Computed values

- YSiGe in P6/mmm, (2+2) SL: HSE12s volume 20.3 Å³ per atom
- Ni4InSb in F-43m: vdW-DF-cx volume 14.0 Å³ per atom
- Au3GaTe2Se2 in Cm, (2+2) SL: DFT-PBEsol volume 26.8 Å³ per atom
- Ti4Ga2GeC in P-3m1, (1+1) SL: SevenNet-0 (machine-learned potential) volume 15.2 Å³ per atom
- NiZr in P21/m: PET-OMat-S (machine-learned potential) volume 16.7 Å³ per atom; vs measured: NiZr (Cmcm): volume 16.65 Å³/atom (diffraction)
- SrNiCuGe in P63mc: PET-OMat-S (machine-learned potential) volume 20.1 Å³ per atom
- HfTiIr2 in Pmmm, 3 + 3 superlattice: DFT-PBEsol volume 15.8 Å³ per atom
- L21 TiCo2Sn: SOGGA volume 13.4 Å³ per atom; vs measured: volume 14.02 Å³/atom (diffraction)